{"formula": "orthorhombic CaMgRh4B4", "sg": "F222", "xc": "r²SCAN", "net magnetic moment [μB per atom]": 0.00}
{"formula": "hexagonal SrLa2O3(O2)", "sg": "P63/mmc", "xc": "DD-r²SCANH with spin-orbit coupling", "theoretical band gap [eV]": 6.05}
{"formula": "tetragonal Ni2MnF6", "sg": "P-421m", "xc": "r²SCAN+U", "formation energy [eV per atom]": -2.52}
{"formula": "tetragonal Ta2NiB2H", "sg": "P4/mbm", "xc": "r²SCAN", "formation energy [eV per atom]": -0.55}
{"formula": "trigonal SrAlGeH", "sg": "P3m1", "xc": "HSE", "formation energy [eV per atom]": -0.57}
{"formula": "hexagonal SrZnOS", "sg": "P63mc", "xc": "GGA-PBE", "formation energy [eV per atom]": -1.84}
{"formula": "tetragonal KFeTe2", "sg": "I-42d", "xc": "r²SCAN+rVV10", "net magnetic moment [μB per atom]": 0.00}
{"formula": "cubic GdB12", "sg": "Fm-3m", "xc": "r²SCAN", "formation energy [eV per atom]": -0.25}
{"formula": "rhombohedral BaB2O4", "sg": "R-3", "xc": "DD-r²SCANH with spin-orbit coupling", "excess of the least direct gap over the band gap by DD-r2SCANH [eV]": 0.17}
{"formula": "rhombohedral Y2Au5In3", "sg": "R-3m", "xc": "r²SCAN", "shear modulus [GPa]": 18, "Young's modulus [GPa]": 51}
{"formula": "LiPF6", "sg": "R-3", "xc": "the Bethe-Salpeter equation (on r²SCAN's bands)", "binding energy of the lowest singlet exciton by the Bethe-Salpeter equation [eV]": 3.240, "height of the first bright exciton above the lowest singlet [meV]": 874, "total oscillator strength of the first bright exciton [per nm³]": 0.17, "best-polarised oscillator strength of the first bright exciton [per nm³]": 0.3, "height of the lowest singlet exciton above the lowest triplet [meV]": 517.9}
{"formula": "inverse Heusler TiFe2Co", "xc": "r²SCAN", "formation energy [eV per atom]": -0.21}
{"formula": "orthorhombic Sc3Co5Sb3", "sg": "Imm2", "xc": "GGA-PBE", "largest atomic moment [μB]": 1.00, "magnetisation [T]": 0.20, "size of the spin polarisation at Fermi level [%]": 87, "lead of parallel spins over the best other order [meV per magnetic atom]": 22}
{"formula": "CsPdCl3", "sg": "P63/mmc", "xc": "r²SCAN+rVV10", "volume [Å³ per atom]": 27.0}
{"formula": "trigonal Co2ScTaN4", "sg": "P-3m1", "xc": "r²SCAN+rVV10", "formation energy [eV per atom]": -0.90}
{"formula": "tetragonal MnB2O4", "sg": "I-4", "xc": "HSE", "theoretical least direct gap [eV]": 6.01, "density [g/cm³]": 3.84}
{"formula": "NdSn2Sb2", "sg": "Fmmm", "xc": "r²SCAN+rVV10", "volume [Å³ per atom]": 28.8}
{"formula": "monoclinic I2O5", "sg": "C2", "xc": "r²SCAN+D4", "theoretical least direct gap [eV]": 3.35}
{"formula": "monoclinic Cs2BiSbSe4", "sg": "P21", "xc": "r²SCAN+rVV10", "volume [Å³ per atom]": 35.8}
{"formula": "tetragonal Na2MgC4", "sg": "P42/nnm", "xc": "r²SCAN", "volume [Å³ per atom]": 19.1}
{"formula": "orthorhombic Ta5Ni11Pt2Te2", "sg": "Immm", "xc": "a learned potential, which relaxed it where DFT didn't", "volume, as a learned potential alone relaxes it [Å³ per atom]": 14.88, "formation energy, as a learned potential alone relaxes it [eV per atom]": -0.306, "energy above rivals, as a learned potential alone relaxes it [meV per atom]": 131}
{"formula": "Be4TiN4", "sg": "P63mc", "xc": "GGA-PBE", "net magnetic moment [μB per atom]": 0.00}
{"formula": "TmCuW2O8", "sg": "P-1", "xc": "r²SCAN", "remark": "4f moments left out", "net magnetic moment [μB per atom]": 0.00}
{"formula": "Cs5Ag2F8", "sg": "Immm", "xc": "GGA-PBE", "theoretical least direct gap [eV]": 1.53}
{"formula": "orthorhombic Ba2MgO3", "sg": "Immm", "xc": "r²SCAN", "volume [Å³ per atom]": 17.6}
{"formula": "InTaO4", "sg": "C2/c", "xc": "r²SCAN", "volume [Å³ per atom]": 11.7, "experiment": "InTaO4 (P2/c): volume 11.98 Å³/atom (diffraction)"}
{"formula": "tetragonal Sr2MgGe2O7", "sg": "P-421m", "xc": "HSE", "theoretical band gap [eV]": 5.46}
{"formula": "tetragonal BaPd4As4", "sg": "I422", "xc": "r²SCAN", "net magnetic moment [μB per atom]": 0.00}
{"formula": "ScHTe", "sg": "P-6m2", "xc": "r²SCAN+rVV10", "volume [Å³ per atom]": 16.5}
{"formula": "scheelite-type BiAsO4", "xc": "HSE", "volume [Å³ per atom]": 12.6, "experiment": "volume 12.58 Å³/atom (diffraction)"}
{"formula": "monoclinic Li2Ni3O6", "sg": "C2/m", "case": "double counting: following, kelvin: 600", "xc": "PBEsol+DMFT at 600 K", "magnetic ions' share of the states at the poorer edge of the gap by DMFT, taken as 0 if there is no gap or a wide band sets it [%]": 2}
{"formula": "orthorhombic Ta7GeTe2", "sg": "Pmma", "xc": "GGA-PBE", "formation energy [eV per atom]": -0.08}